First-principles data

## In2N5Sc2Y (R3m, rhombohedral), uniaxial [0001] strain of +0.5%
r2SCAN results
average volume per atom: 12.6 A^3/atom

## Cl5Cs2Sc (P4/mmm, tetragonal)
PBEsol results
average volume per atom: 34.1 A^3/atom

## Mn6S4SeTe (Cm, monoclinic), uniaxial [001] strain of +1%
HSE06 results
remark: not the ground state
average volume per atom: 25.0 A^3/atom

## C3H6O (P21/c), at 6 GPa
rVV10 results
average volume per atom: 6.5 A^3/atom
measured: C3H6O (P21/c) at ambient pressure: volume 8.06 Å³/atom (293 K, diffraction)

## Ag4BaMg6 (P-6m2, hexagonal)
PBEsol results
average volume per atom: 22.2 A^3/atom

## CuInSn2O6 (R3), -2% uniaxial strain along [11-20]
MACE-MPA-0 (machine-learned potential) results
average volume per atom: 12.7 A^3/atom

## CGeSn2 (I-42d, tetragonal)
BEEF-vdW results
average volume per atom: 22.7 A^3/atom

## B6Co21Mn2 (Fm-3m, cubic), at a pressure of 6 GPa
PET-OMat-S (machine-learned potential) results
average volume per atom: 9.4 A^3/atom

## BaCaHf2O6 (Fm-3m)
HSE06 results
average volume per atom: 14.1 A^3/atom

## Al2Cu2Se6Zn (P1, triclinic)
r2SCAN results
average volume per atom: 22.9 A^3/atom

## LaPdSn4 (Cmcm, orthorhombic)
PET-OMAD-S (machine-learned potential) results
average volume per atom: 24.7 A^3/atom

## CdTa2 (I4/mmm, tetragonal)
PBEsol results
average volume per atom: 18.4 A^3/atom

## CuO6Sn2Zn3 (P4mm, tetragonal)
r2SCAN+D3(BJ) results
average volume per atom: 14.9 A^3/atom

## Ba5O14SrTi4 (Amm2, orthorhombic)
rigid-ion Morse (force field) results
average volume per atom: 14.1 A^3/atom

## SrCaNI (P63mc)
BEEF-vdW results
average volume per atom: 25.8 A^3/atom

## Pd2In3 (P-3m1), -3% biaxial strain in the (10-10) plane
PET-OMAD-S (machine-learned potential) results
average volume per atom: 19.1 A^3/atom

## CuP2Si (I-42d, tetragonal)
r2SCAN+SOC results
average volume per atom: 17.7 A^3/atom

## GaO7ScZn4 (P63/mmc, hexagonal)
PBEsol results
average volume per atom: 11.6 A^3/atom

## CaO3W (Imma, orthorhombic)
r2SCAN results
average volume per atom: 12.0 A^3/atom

## Hg3MgSe2Te2 (Cmm2, orthorhombic)
PBEsol results
average volume per atom: 31.1 A^3/atom

## ordered Cd0.125Hg0.875Te (C2/m, monoclinic)
PBEsol results
average volume per atom: 27.2 A^3/atom

## Al3Ga2In2Sb7 (R3m, rhombohedral)
WC results
average volume per atom: 30.5 A^3/atom

## HfMg4Sc6Zr (I4/mmm, tetragonal), biaxially strained by +1% in the (001) plane
HISS results
average volume per atom: 23.8 A^3/atom

## Ca2Ge4S3Se3 (P2/m, monoclinic)
SevenNet-l3i5 (machine-learned potential) results
average volume per atom: 23.3 A^3/atom